r2SCAN predicts that the (20-21) surface of TlAs (space group P63mc) has a surface energy σ of 0.3 J/m2.

r2SCAN predicts that the (112) face of tetragonal Ga6TiLi (space group P4/mmm) has a surface energy σ of 0.7 J/m2.

r2SCAN+U, with HSE06's ε∞ gives monoclinic FePO4 a maximum phonon frequency ω_max at Γ (with NAC) of 1241 cm⁻¹ and a Pekar factor 1/ε_∞ − 1/ε_0 of 0.196.

r2SCAN+rVV10 gives hexagonal RhMgP (space group P63/mmc) a heat of formation of -0.6 eV atom⁻¹.

HSE06 predicts that Al2Mo3O12 (space group R-3c) has a calculated band gap E_g of 5.2 eV.

r2SCAN gives Ti2Nb2C3 (space group C2/m) a bulk modulus K of 220 GPa.

r2SCAN+rVV10 predicts that orthorhombic SnIn4Ca3 (space group Cmcm) has a magnetization M of 0.0 μB per atom.

r2SCAN+rVV10 predicts that the (001) surface of InSb-IV (space group Cmcm) has a surface energy σ of 0.5 J/m2.

r2SCAN predicts that RhCuGa2 (space group Cmme) has a ρ of 9.46 g/cm3, a decomposition energy (negative if stable) of -16 meV/atom, an E_coh of 4.22 eV atom⁻¹ and a DOS(E_F) of 0.11 per eV per atom.

perturbation theory (r2SCAN) predicts that Ca3Sn2O7 (space group Cmc21) has an ε_∞ used in AMSET of 3.7.

r2SCAN gives cubic Ag3LiO4 (space group P-43n) (remark: without scattering by electrons; metallic, and in good metals electrons carry most of the heat; the lattice part leaves out scattering by electrons, so may be too high) a r2SCAN-BTE κ_l ∥ a at 300 K of 7.07 W/(m·K), a b-axis lattice thermal conductivity at 300 K from the Boltzmann transport equation with r2SCAN of 7.07 W/(m·K), a c-axis lattice thermal conductivity at 300 K from the Boltzmann transport equation with r2SCAN of 7.07 W/(m·K), an average LTC at 300 K excluding isotope scattering, from r2SCAN Boltzmann transport calculations of 7.11 W/(m·K) and a largest eigenvalue of κ_lat (r2SCAN, phonon BTE, T = 300 K) of 7.07 W/(m·K).

r2SCAN predicts that rooseveltite (BiAsO4) has a ρ of 7.14 g/cm3, a decomposition energy (negative if stable) of -135 meV/atom and an E_coh of 4.14 eV atom⁻¹. Measurements on it find a density of 7.14 g/cm³ (monoclinic, 298 K).

r2SCAN+rVV10 predicts that the (021) face of orthorhombic GaCdCuS3 (space group C2221) has a surface energy σ of 0.7 J/m2.

r2SCAN gives the (110) face of cubic Co16Nb6Si7 (space group Fm-3m) a surface energy σ of 2.6 J/m2.

r2SCAN predicts that the (10-10) face of hexagonal Sr3CoC3N3 (space group P63/m) (spin-paired calculation) has an ionization potential of 2.5 eV.

HSE06 predicts that KNb3O8 (space group P21/c) has a calculated band gap E_g of 4.5 eV. In the lab, KNb3O8 (Cmcm) shows a band gap of 3.7 eV (powder).

r2SCAN gives trigonal Sn2Sc6O (space group P-3m1) a shear modulus of elasticity of 49 GPa and an E of 124 GPa.

AMSET without the carriers' screening of phonons (r2SCAN's bands fitted to HSE06's, with spin-orbit coupling) gives triclinic VCuO3 (space group P-1) (temperature: 600, bands: hse06, carriers: electrons, doping: 19) an AMSET-calculated electron mobility μ_e at 600 K of 1 cm²/Vs, a μ_e (AMSET, 600 K, second-best axis) of 1 cm²/Vs, a relative contribution of polar optical phonons to electron scattering in the pure crystal at 600 K of 96 %, an electron POP scattering rate at 600 K (undoped crystal) of 410.7 per ps, an electron mobility at n = 10¹⁹ cm⁻³ and 600 K (AMSET) of 1 cm²/Vs and a σ (AMSET, n_e = 10¹⁹ cm⁻³, T = 600 K) of 1 S/cm.

Meep, on r2SCAN gives hexagonal Pt6Ca2As3 (space group P-62m) a wire grid polarizer contrast ratio at 365 nm of 23.5 dB and a transmittance of the wire-grid polariser at a wavelength of 365 nm of 65 %.

r2SCAN predicts that the (001) face of tetragonal Ni2SrAs2 (space group I4/mmm) (spin-paired calculation) has an electron work function of 1.9 eV.

r2SCAN predicts that orthorhombic Cu4Se5S (space group Pmmn) has a bulk modulus K of 72 GPa.

r2SCAN, intrinsic part, bands filled at 300 K predicts that Bi4Sb3S (space group Pm) has a r²SCAN intrinsic SHC for a spin current polarized along its flow direction of 283 ħ/e S/cm and a spin-Hall conductivity (SHC) at the r²SCAN level of 220 ħ/e S/cm.

anisotropic Eliashberg theory in PBEsol gives trigonal Nb3Ba2KO9 (space group P-3m1) a T_c (aniso. Eliashberg) of 0.0 K.

r2SCAN+U gives monoclinic Ni2IO6 (space group C2) a magnetization M of 0.0 μB per atom.

HSE06 gives tetragonal ZnCdTe2 (space group P-4m2) (temperature: 300) a lattice thermal conductivity along the most conductive direction at 300 K from the Boltzmann transport equation with HSE06 of 6.77 W/(m·K), an average isotopically pure lattice thermal conductivity at 300 K (BTE, HSE06) of 6.62 W/(m·K), a 4ph share of the total scattering rate of heat-carrying phonons at 300 K (HSE06 phonon BTE) of 20.0 %, a HSE06 BTE mean free path Λ_50 at 50% thermal conductivity accumulation at 300 K of 109.1 nm, a HSE06 lattice thermal conductivity in the a direction at 300 K from the phonon BTE of 6.77 W/(m·K) and a BTE-calculated LTC along the b axis at 300 K using HSE06 of 6.77 W/(m·K). In experiments on Cd0.5Zn0.5Te (alloy, F-43m), the thermal conductivity is 2.473 W/(m K) (295 K, photopyroelectric diffusivity and effusivity).

Boltzmann equation in r2SCAN+rVV10 gives ScInS3 (space group Fddd) (temperature: 300) an average lattice thermal conductivity at 300 K from the Boltzmann transport equation with r2SCAN of 2.07 W/(m·K), an average relative linewidth ⟨Γ/ω⟩ at 300 K from the r2SCAN phonon Boltzmann equation of 3.50 % and a fractional contribution of intermode tunnelling to κ_ph at T = 300 K from the phonon Boltzmann equation in r2SCAN of 16.07 %.

r2SCAN predicts that hexagonal Ga3CuTi5 (space group P63/mcm) has a heat of formation of -0.4 eV atom⁻¹.

Boltzmann equation in r2SCAN+rVV10 predicts that monoclinic In2Ag2SiSe6 (space group Cc) has a fractional contribution of intermode tunnelling to κ_ph at T = 300 K from the phonon Boltzmann equation in r2SCAN of 21.68 %, a ratio of largest to smallest principal lattice thermal conductivity at 300 K from the phonon Boltzmann equation at the r²SCAN level of 1.39, a lowest directional κ_L at 300 K (r2SCAN, phonon BTE) of 0.49 W/(m·K), an average relative linewidth ⟨Γ/ω⟩ at 300 K from the r2SCAN phonon Boltzmann equation of 5.16 % and an average lattice thermal conductivity at 300 K from the Boltzmann transport equation with r2SCAN of 0.59 W/(m·K).

r2SCAN gives orthorhombic Y2BaS4 (space group Pnma) a heat of formation of -2.5 eV atom⁻¹.

r2SCAN+rVV10 gives orthorhombic Cu2Se3 (space group Fdd2) a volume per atom of 20 A^3/atom.

r2SCAN predicts that the (100) face of cubic HfAg3NaTe4 (space group P-43m) has a surface energy σ of 0.3 J/m2.

Boltzmann equation in r2SCAN, with Hg's mass set to 69.7 gives HgGa4Sb4Te (space group R3m) (temperature: 300, grain: 20, mass of: Hg, mass: 69.7) a mean phonon thermal conductivity κ_ph for 20 nm grains at 300 K from the Boltzmann transport equation with r2SCAN force constants and an altered mass for one atomic species of 1.88 W/(m·K).